First-principles data

Within DFT-r2SCAN, Ta<sub>6</sub>CN<sub>2</sub> (space group P312) is found to have a lattice constant a of 5.329 Å, a lattice constant c of 4.927 Å, a density of 15.43 g/cm³ and a mean distance to the nearest neighbour of 2.164 Å.
Within DFT-PBEsol, Ni<sub>4</sub>Co<sub>3</sub>Si<sub>4</sub> (space group P3m1) is found to have a volume of 11.0 Å³ per atom.
Within rev-vdW-DF2, carbon (C) (space group Fd-3m) is found to have a density of 3.510 g/cm³, a mean distance to the nearest neighbour of 1.545 Å, a lattice constant a of 3.569 Å and a shortest distance from C to another atom of 1.545 Å. When it is measured, the density is 3.51 g/cm³ (diamond, type IIa) and a = 3.57 Å (cubic, 298 K).
Within DFT-PBE, ZrTi4N5 (space group I4/m) (-2.4% uniaxial strain along [100]) is found to have a density of states within about 0.2 eV of the Fermi level of 0.422 states/eV per atom, an energy relative to the unstrained cell of 9.336 meV/atom and a uniaxial stress, positive in tension of -12.44 GPa.
CuAl (space group R-3m) was studied in DFT-PBE, where its density equals 5.416 g/cm³, its mean distance to the nearest neighbour equals 2.616 Å, its lattice constant a equals 2.788 Å, its lattice constant c equals 12.37 Å and its mean distance from the Al site to its 12 nearest neighbours equals 2.702 Å. In the lab, CuAl (η, C2/m) shows a density of 5.31 g/cm³.
Ni<sub>5</sub>PtMn<sub>2</sub> (space group Pmmm) (under uniaxial strain of +1% in the [100] direction) was studied in DFT-PBEsol, where its lattice constant a equals 3.612 Å, its lattice constant b equals 3.579 Å, its lattice constant c equals 7.100 Å, its density equals 10.83 g/cm³, its mean distance to the nearest neighbour equals 2.489 Å and its shortest distance from Pt to its first shell of neighbours equals 2.542 Å.
Within GFN1-xTB (tight binding), TaWMo2Se8 (space group Cm) (+1.5% uniaxial strain along [010]) is found to have a density of states within about 0.4 eV of the Fermi level of 0.308 states/eV per atom, an energy relative to the unstrained cell of 1.965 meV/atom and a uniaxial stress, positive in tension of 2.061 GPa.
RuSi (space group P63/mmc) (started as wurtzite) was studied in DFT-PBEsol, where its energy relative to the P213 structure equals 705.2 meV/atom.
Hf<sub>2</sub>LaNaO<sub>6</sub> (space group P4/mmm) (at a pressure of 6 GPa) was studied in MACE-MPA-0 (machine-learned potential), where its volume equals 13.4 Å³ per atom.
Within GFN1-xTB (tight binding), WZ gallium arsenide is found to have a shear modulus (Hill average) of 27.45 GPa, a Young's modulus (Hill average) of 70.24 GPa, an elastic constant C11 of 94.35 GPa, an elastic constant C12 of 35.74 GPa, an elastic constant C13 of 25.35 GPa and an elastic constant C33 of 116.2 GPa. As measured, GaAs (F-43m) has a shear modulus of 46.6 GPa. As measured, GaAs (zincblende, F-43m) has a Young's modulus of 120 GPa.
Fe3Si (space group Fm-3m) was studied in MS2, where its density of states within about 0.2 eV of the Fermi level equals 0.671 states/eV per atom, its mean Fermi velocity equals 1.619 10⁵ m/s, its spin polarisation near the Fermi level equals 74.64 % and its largest spin moment on one atom equals 2.425 μB. Measurements on it find an ordered moment of 2.4 μB (for Fe).
In<sub>2</sub>Ba<sub>3</sub>O<sub>6</sub> (space group I4/mmm) (-2.4% (100) biaxial strain) was studied in CHGNet 0.3.0+D3(BJ) (machine-learned potential), where its energy relative to the unstrained cell equals 6.317 meV/atom and its mean in-plane stress, positive in tension equals -2.696 GPa.